DFT results

We ran PBE+D3(BJ) on monoclinic ordered Hf0.5Zr0.5S2 (P2/m) (same cell size and shape as HfTiS4) and found that its mean distance to the nearest neighbour is 2.510 Å and its mean distance from the Zr site to its 6 nearest neighbours is 2.525 Å. We ran Tersoff (force field) on tetragonal ordered Ge0.25Si0.75 (P-4m2) (+2% biaxial strain in (100), no Poisson relaxation) and found that its energy relative to the unstrained cell is 11.05 meV/atom and its mean in-plane stress, positive in tension is 4.105 GPa. We ran PET-OMat-S (machine-learned potential) on FeCoPdCu (Pmmm) (+3% biaxial strain in the (001) plane) and found that its volume is 13.0 Å³ per atom. We ran PBE+D3(BJ) on MoNbS4 (P-6m2) and found that its volume is 17.9 Å³ per atom. We ran SCAN on trigonal HfZrTiN3 (P3m1) (ε_biax = +0.5% in the (0001) plane) and found that its density of states within about 0.2 eV of the Fermi level is 0.333 states/eV per atom. We ran PBE+U on orthorhombic GdLuO3 (Pnma) and found that its net moment is 1.40 μB per atom. We ran MACE-MPA-0 (machine-learned potential) on cubic HgFeAl4S8 (F-43m) and found that its shear modulus (Hill average) is 33.17 GPa, its Young's modulus (Hill average) is 87.99 GPa, its elastic constant C11 is 108.2 GPa, its elastic constant C12 is 72.56 GPa, its elastic constant C44 is 50.24 GPa and its Poisson's ratio (Hill average) is 0.326. When rhombohedral ordered In0.5Sc0.5N (R3m) is calculated with rev-vdW-DF2, the energy of formation is -0.93 eV per atom. We ran PBEsol on LaCoAl2 (Cmmm) (+2% biaxial strain in the (001) plane) and found that its volume is 19.9 Å³ per atom. When SbSe3 (P4/mmm) (on the lattice of AgSe3) is calculated with PBE, the bulk modulus is 74 GPa. When monoclinic ordered Ta0.5Nb0.5Al2 (P2) is calculated with PBE, the lattice constant a is 5.090 Å, the lattice constant b is 7.051 Å, the lattice constant c is 8.470 Å, the density is 6.260 g/cm³, the mean distance to the nearest neighbour is 2.695 Å and the β of the conventional cell is 91.90 °. As measured, LaCu2 (P6/mmm) has a volume of 20.76 Å³/atom (diffraction). We ran RPBE on hexagonal LaCu2 (P6/mmm) and found that its volume is 21.6 Å³ per atom. When an ultrathin sheet of HfSSe is calculated with GLLB-SC, the computed band gap is 1.71 eV. When cubic BST 50/50 (Fm-3m) (uniaxial strain ∥ [001]: -1%) is calculated with PBE, the energy relative to the unstrained cell is 1.071 meV/atom and the uniaxial stress, positive in tension is -2.554 GPa. We ran SevenNet-l3i5 (machine-learned potential) on Na2LiNbO4 (P-6m2) and found that its lowest optical phonon at the zone centre (negative if imaginary) is -94.50 cm⁻¹. When orthorhombic Ag6AlBi (Pmm2) (uniaxial strain ∥ [010]: +0.75%) is calculated with r2SCAN, the density of states within about 0.2 eV of the Fermi level is 0.272 states/eV per atom. We ran PBE on hexagonal close-packed elemental tantalum and found that its density of states within about 0.2 eV of the Fermi level is 1.308 states/eV per atom, its mean Fermi velocity is 4.591 10⁵ m/s and its energy relative to the bcc structure is 274.4 meV/atom. When rhombohedral silver(I) metaphosphate (R3m) is calculated with GW (G₀W₀@PBEsol), the computed smallest direct gap is 3.607 eV. In experiments on CoPt (P4/mmm), the formation enthalpy is -26.8 kJ/mol (ordered). We ran SevenNet-l3i5 (machine-learned potential) on Bh-ordered CoPt and found that its energy of formation is -0.04 eV per atom. When monoclinic Co2Ni (Cm) is calculated with PET-OMat-S (machine-learned potential), the energy of formation is -0.01 eV per atom. We ran PBEsol on monoclinic WNb (P21/m) and found that its density of states within about 0.2 eV of the Fermi level is 0.625 states/eV per atom, its mean Fermi velocity is 6.488 10⁵ m/s, its Drude plasma energy (mean over directions) is 7.773 eV and its resistivity times mean free path, ρλ (mean over directions) is 7.095 10⁻¹⁶ Ω m². We ran PBEsol on tetragonal La2ScAlO6 (P4/mmm) (pressure: 2.5 GPa) and found that its computed smallest direct gap is 2.988 eV. When Sm2Fe3Ge (P63/mmc) is calculated with PBE, the energy of formation is -0.20 eV per atom. We ran HSE06 on rhombohedral ScSbSe2Te (R3m) and found that its computed smallest direct gap is 1.466 eV.